formula  space group  experimental value  theory  remark  result
A15 V3Ge  Pm-3n  bulk modulus = 170 GPa (300 K)  PET-OMAD-S (machine-learned potential)  -  bulk modulus 174 GPa
intermetallic Al₂TaRu₃  #123  -  DFT (PBE)  doubtful: it includes the strain energy of another functional's geometry  formation energy -0.6 eV/atom
fluorite-type NiSi₂  -  resistivity = 50 μΩ cm (approximate)  DFT (PBEsol)  -  resistivity at 300 K 11 μΩ cm
barium silver arsenide (BaAgAs)  #194  -  DFT (PBEsol)  -  calculated band gap 0.0 eV